Calculated properties

## Ge3Si5 (Pm)
DFT (PBE) results
a-axis length: 6.821 Å
b lattice parameter: 3.948 Å
unit-cell edge length c: 6.827 Å
cell angle beta (conventional cell): 109.4 °

## NaRuO2 (R-3m)
DFT (PBE) results
a-axis length: 3.101 Å
unit-cell edge length c: 16.04 Å
theoretical density: 5.821 g cm⁻³
average nearest-neighbor distance: 2.170 Å
smallest interatomic separation: 2.097 Å
observed: a = 3.018, c = 16.493 Å (diffraction)

## sodium bismuth sulfide, (11-20) surface slab, about 8 Å thick ({110} on the underlying cubic axes)
DFT (PBEsol) results
a-axis length: 6.950 Å
b lattice parameter: 7.109 Å
average nearest-neighbor distance: 2.628 Å
thickness between the outermost atoms: 5.962 Å

## orthorhombic GeS (Pnma)
rev-vdW-DF2 results
a-axis length: 10.57 Å
b lattice parameter: 3.684 Å
unit-cell edge length c: 4.280 Å
observed: a = 10.481, b = 3.646, c = 4.299 Å (diffraction, on the paper's own axes)

## Ta2NbC3 (P-3m1), Ti_Nb defect, 1 in 4
r2SCAN meta-GGA results
a-axis length: 3.153 Å
unit-cell edge length c: 7.717 Å
average nearest-neighbor distance at the 6-coordinate dopant site: 2.218 Å
per-atom volume change ΔV/V0: -0.747 %

## potassium metaantimonate (R-3)
DFT (PBEsol) results
a-axis length: 5.424 Å
unit-cell edge length c: 18.18 Å
theoretical density: 4.492 g cm⁻³
average nearest-neighbor distance: 2.125 Å
smallest interatomic separation: 2.013 Å
observed: a = 5.361, c = 18.211 Å (diffraction)

## cubic rhenium trioxide, Ta_Re defect, 25% Ta
DFT (PBE) results
a-axis length: 3.827 Å
average nearest-neighbor distance at the 6-coordinate dopant site: 1.964 Å

## PtNi3GeSi3 (Pm)
DFT (PBEsol) results
a-axis length: 5.232 Å
b lattice parameter: 3.449 Å
unit-cell edge length c: 5.737 Å
cell angle beta (conventional cell): 90.17 °

## KFe2As2 (I4/mmm)
DFT (PBEsol) results
a-axis length: 3.680 Å
unit-cell edge length c: 13.88 Å
observed: a = 3.842, c = 13.861 Å (ThCr2Si2 type, X-ray diffraction)

## KMo2AgC2 (P-6m2)
DFT (PBEsol) results
a-axis length: 3.114 Å
unit-cell edge length c: 10.83 Å

## GeSi2N4 (Cc), Sb_Si defect (site 2 of 2), 1 in 8
DFT (PBEsol) results
a-axis length: 6.592 Å
b lattice parameter: 9.486 Å
unit-cell edge length c: 5.774 Å
average nearest-neighbor distance at the 4-coordinate dopant site: 2.101 Å
per-atom volume change ΔV/V0: 4.850 %

## W2S3Se (P-6m2), Sb_S defect (site 3 of 3), 1 in 18
PBE+D3(BJ) results
a-axis length: 3.194 Å
unit-cell edge length c: 24.80 Å
average nearest-neighbor distance at the 3-coordinate dopant site: 2.762 Å
per-atom volume change ΔV/V0: 1.457 %

## GeSi5N8 (I-4)
DFT (PBEsol) results
a-axis length: 6.501 Å
unit-cell edge length c: 6.548 Å

## NiH (Fm-3m)
DFT (PBE) results
a-axis length: 3.720 Å
theoretical density: 7.701 g cm⁻³
average nearest-neighbor distance: 1.860 Å
smallest interatomic separation: 1.860 Å
observed: a = 3.74 Å (powder, 120 K, neutron diffraction)

## SnSi5N8 (Pm), Se_N defect (site 6 of 8), 1 in 16
r2SCAN meta-GGA results
a-axis length: 7.648 Å
b lattice parameter: 2.954 Å
unit-cell edge length c: 7.901 Å
mean dopant–nearest-neighbour distance: 2.297 Å
per-atom volume change ΔV/V0: 0.130 %

## In6PAs5 (P3m1), C_As defect (site 2 of 5), 1 in 20
r2SCAN meta-GGA results
a-axis length: 4.261 Å
unit-cell edge length c: 20.89 Å
average nearest-neighbor distance at the 4-coordinate dopant site: 2.244 Å
per-atom volume change ΔV/V0: -2.262 %

## Mo2ReS3Se3 (Cm)
PBE+D3(BJ) results
a-axis length: 12.57 Å
b lattice parameter: 3.186 Å
unit-cell edge length c: 9.644 Å
theoretical density: 7.194 g cm⁻³
average nearest-neighbor distance: 2.435 Å
cell angle beta (conventional cell): 121.8 °

## tetragonal zinc orthotitanate
r2SCAN meta-GGA results
a-axis length: 6.011 Å
unit-cell edge length c: 8.395 Å
observed: a = 6.007, c = 8.415 Å (powder XRD)

## In3GaSe2S2 (P3m1), under -3% of biaxial strain in the (0001) plane
PBE+D3(BJ) results
a-axis length: 3.770 Å
unit-cell edge length c: 16.54 Å

## In6N5P (P3m1), Sn_In defect (site 6 of 6), 16.7% Sn
r2SCAN meta-GGA results
a-axis length: 3.671 Å
unit-cell edge length c: 17.79 Å
average nearest-neighbor distance at the 4-coordinate dopant site: 2.177 Å
per-atom volume change ΔV/V0: 1.392 %

## CdZnTe2 (P-4m2)
DFT (PBEsol) results
a-axis length: 4.417 Å
unit-cell edge length c: 6.297 Å

## InGa3Al2N6 (Pm), Sc_Al defect (site 2 of 2), 1 in 4
r2SCAN meta-GGA results
a-axis length: 5.611 Å
b lattice parameter: 3.244 Å
unit-cell edge length c: 7.956 Å
average nearest-neighbor distance at the 4-coordinate dopant site: 2.068 Å
per-atom volume change ΔV/V0: 2.900 %

## Mg2CdZn3O6 (P3m1), F_O defect (site 5 of 6), 1 in 18
DFT (PBE) results
a-axis length: 3.331 Å
unit-cell edge length c: 16.31 Å
average nearest-neighbor distance at the 4-coordinate dopant site: 2.279 Å
per-atom volume change ΔV/V0: 0.563 %

## Ta2C, (10-10) film, about 8 Å thick
DFT (PBE) results
a-axis length: 3.123 Å
b lattice parameter: 4.964 Å
average nearest-neighbor distance: 2.151 Å
thickness between the outermost atoms: 6.756 Å